Computed values

delafossite AuAlO2 (space group R-3m)
functional: HSE06
calculated energy band gap: 1.74 eV

La2Bi2Ti2O3 (space group I4/mmm)
functional: r2SCAN
calculated energy band gap: 0.00 eV

silver antimony ditelluride (AgSbTe2) (space group R3m)
functional: HSE06
calculated energy band gap: 0.67 eV
experiment: AgSbTe2 (alloy, Fm-3m): band gap 0.3 eV (optical reflectance)

KTiSiO4F (space group Pna21)
functional: HSE06
calculated energy band gap: 4.83 eV

KUS3 (space group Pnma)
functional: HSE06
calculated energy band gap: 1.75 eV

LaAlF6 (space group R-3m)
functional: DD-r2SCANH with spin-orbit coupling
calculated energy band gap: 12.46 eV

La3Ac4Po8 (space group R-3m)
functional: r2SCAN+rVV10
calculated energy band gap: 0.00 eV

ZnAu2O4 (space group I41/amd)
functional: HSE06
calculated energy band gap: 2.49 eV

Ca2In2O5 (space group Cmcm)
functional: HSE06
calculated energy band gap: 3.92 eV

Ca2Al3O6 (space group I-43m)
functional: HSEsol
calculated energy band gap: 1.68 eV

Bi2GeO5 (space group Cmc21)
functional: HSE06
calculated energy band gap: 3.87 eV
experiment: Bi2GeO5 (orthorhombic, Cmc21): optical gap 3.35 eV (powder, nanostructure, from absorption edge near 370 nm, nanosheet microflowers, UV-vis diffuse reflectance)

zinc fluosilicate (ZnSiF6) (space group R-3)
functional: HSE06
calculated energy band gap: 8.60 eV

SrMg2N2 (space group Pnma)
functional: HSE06
calculated energy band gap: 3.15 eV

AlSnAsO6 (space group P312)
functional: TASK
calculated energy band gap: 3.19 eV

Na16PtSn4Te12 (space group I23)
functional: HSE06
calculated energy band gap: 1.03 eV

RbNaMo2O4 (space group R-3m)
functional: r2SCAN+U
calculated energy band gap: 3.25 eV